We ran HSE06 hybrid DFT on substitutional F on the O site (site 2 of 6) in monoclinic ordered Hf₂.₅Zr₀.₅N₂O₃ (#8) (with 8.33% fluorine) and found that its calculated maximum bandgap in the neighbourhood of the Fermi energy is 3.916 eV and its calculated HOMO-LUMO energy gap ΔEHL is 0.000 eV.
We ran GGA-PBEsol on tetragonal HgAg₂I₄ (#82) and found that its calculated maximum bandgap in the neighbourhood of the Fermi energy is 1.114 eV and its calculated HOMO-LUMO energy gap ΔEHL is 1.114 eV. Measurements on HgAg2I4 (I-4) find a band gap of 2.45 eV (nanostructure, diffuse reflectance).
When orthorhombic Al₃NiCoIr (#38) is calculated with r2SCAN meta-GGA, the electronic density of states near the Fermi level (within about 0.2 eV) is 0.253 states/eV per atom, the spin polarization P close to the Fermi level is 39.29 % and the highest spin magnetic moment among all atomic sites is 1.088 μB.
We ran GGA-PBEsol on substitutional Sb on the Ta site (site 4 of 4) in a sheet of WTa₄Se₁₀ (1 of 8 replaced) and found that its work function Φ is 5.3 eV.